First-principles data

## Nb2CN [C2/m], (010) surface, 4.7 Å film
GGA-PBE results
calculated band gap: 0.0 eV

## rhombohedral InSe [#160], two-dimensional structure, 1-layer
optB86b-vdW results
electron affinity: 4.5 eV
measured: InSe (layered, R3m): electron affinity 4.45 eV (few layers)

## AlInGa2P3As [Pm], neutral As vacancy, 32-atom cell
r²SCAN results
calculated gap between filled and empty levels: 0.000 eV

## rhombohedral AgCu7O4 [#166], neutral Cu vacancy defect (Vac_Cu) (site 3 of 3), 24-atom simulation cell
r²SCAN results
mean outward shift of the defect site's first shell of neighbours: -0.112 Å
largest shift of a host atom: 0.206 Å

## monoclinic ordered ReNi2Ga0.5Al0.5 [#12]
LDA results
density of states within about 0.2 eV of the Fermi level: 1.160 states/eV per atom

## TaN, (10-10) film, about 8 Å thick, with Nb for the outermost Ta
GGA-PBE results
work function: 4.0 eV

## Sn2NBr, two-dimensional structure
HSEsol results
electron affinity: 4.7 eV

## rhombohedral RbBe2BO3F2 [#155], neutral B vacancy defect (Vac_B), 36-atom simulation cell
GGA-PBE results
mean outward shift of the defect site's first shell of neighbours: 0.116 Å
largest shift of a host atom: 0.116 Å